DFT results

Task: estimate the r2SCAN result for monoclinic Cu$_2$SiS$_3$.
Answer: cell volume per atom 17 A^3/atom

Q: What does r2SCAN give for Li$_2$Mn$_3$O$_7$ (space group P$\bar{1}$, #2)?
A: The cell volume per atom is 10 A^3/atom.

Q: What does r2SCAN give for CdMnS$_2$ (space group P3m1, #156)?
A: The cell volume per atom is 23 A^3/atom.

Task: estimate the r2SCAN result for Rh$_3$Zn$_5$ (space group Cmmm, #65).
Answer: cell volume per atom 13 A^3/atom

Q: What does r2SCAN give for Ge (space group Fm$\bar{3}$m, #225) (no spin)?
A: The cell volume per atom is 19 A^3/atom.
Measurements on Ge (Fd-3m) find a volume of 22.63 Å³/atom (298 K, diffraction).

Task: estimate the r2SCAN+rVV10 result for Cd$_2$MnTe$_3$ (space group P3m1, #156).
Answer: cell volume per atom 33 A^3/atom

Q: What does r2SCAN give for Ca$_3$Si$_2$As$_4$ (space group P2$_1$/c, #14)?
A: The cell volume per atom is 24 A^3/atom.
Experimentally, Ca3Si2As4 (P21/c) has a volume of 23.92 Å³/atom (diffraction).

Task: estimate the r2SCAN result for CuGeSiP$_3$ (space group Cm, #8).
Answer: cell volume per atom 18 A^3/atom

Q: What does r2SCAN+rVV10 give for chalcopyrite AuInTe$_2$?
A: The cell volume per atom is 33 A^3/atom.

Task: estimate the r2SCAN result for V$_4$O$_7$ (space group P$\bar{1}$, #2).
Answer: cell volume per atom 10 A^3/atom
Measurements on V4O7 (P-1) find a volume of 10.04 Å³/atom (diffraction).

Q: What does r2SCAN give for Sc$_3$Pb (space group I4/mmm, #139)?
A: The cell volume per atom is 24 A^3/atom.

Q: What does r2SCAN give for TiTaSi (space group I4/mmm, #139)?
A: The cell volume per atom is 16 A^3/atom.